Computed values

When hexagonal LaCl3 is calculated with HSE06, the calculated band-gap energy is 5.77 eV. When it is measured, the optical gap is 6.53 eV (10 K, luminescence excitation spectrum).
When NdPdZn (space group P-62m) is calculated with r²SCAN (remark: 4f levels left out), the calculated band-gap energy is 0.00 eV.
We ran HSE06 on LaCeMo2O8 (space group I-4) and found that its calculated band-gap energy is 1.64 eV.
When Rb2RhF8 (space group C2/m) is calculated with HSE06, the calculated band-gap energy is 2.12 eV.
When C14H8O3 (space group C2/c) is calculated with r2SCAN+rVV10, the calculated band-gap energy is 2.23 eV.
We ran r²SCAN on LaNi2 (space group P6/mmm) and found that its calculated band-gap energy is 0.00 eV. Measurements on LaNi2 (phase not stated) find a band gap of 0 eV (a metal, no gap).
When H3SI (space group R3m) is calculated with r2SCAN+rVV10, the calculated band-gap energy is 4.06 eV.
We ran HSE06 on Cs3Sc2NpS6 (space group C2/m) and found that its calculated band-gap energy is 1.58 eV.
When C10H10BCl3CuF4N2S2 (space group P-1) is calculated with HSE06, the calculated band-gap energy is 3.00 eV.
When Y3Al5 (space group Cmcm) is calculated with r²SCAN, the calculated band-gap energy is 0.00 eV.
When K4V2S7 (space group C2/m) is calculated with HSE06, the calculated band-gap energy is 1.82 eV.
We ran r²SCAN on Hf3RhC (space group Cmcm) and found that its calculated band-gap energy is 0.00 eV.
We ran HSE06 on HfAgGa (space group P-6m2) and found that its calculated band-gap energy is 0.00 eV.
We ran r2SCAN+rVV10 on BaInP (space group P3m1) and found that its calculated band-gap energy is 0.60 eV.
We ran HSE06 on SrYAl3O7 (space group Cmm2) and found that its calculated band-gap energy is 5.96 eV.
When Y2HfPt3Si4 (space group P-4m2) is calculated with HSE06, the calculated band-gap energy is 0.00 eV.
We ran HSE06 on Cs3Ce2BiTe6 (space group C2/m) and found that its calculated band-gap energy is 2.70 eV.
When Na3NdPm2Te6 (space group C2/m) is calculated with HSE06 (remark: 4f levels left out), the calculated band-gap energy is 1.71 eV.
When double perovskite Sr2FeIrO6 (space group C2/m) is calculated with HSE06, the calculated band-gap energy is 0.00 eV.
We ran r²SCAN on V2Mo2C3 (space group C2/m) and found that its calculated band-gap energy is 0.00 eV.
When antiperovskite Mn3ZnN (space group Pm-3m) is calculated with r²SCAN, the calculated band-gap energy is 0.00 eV.
We ran r²SCAN on ZrMnCo2Ir2Al2 (space group P-4m2) and found that its calculated band-gap energy is 0.00 eV.
We ran HSE06 on RbPb2NpBr8 (space group P2/m) and found that its calculated band-gap energy is 3.01 eV.
When CsK2HgBr5 (space group Immm) is calculated with HSE06, the calculated band-gap energy is 2.41 eV.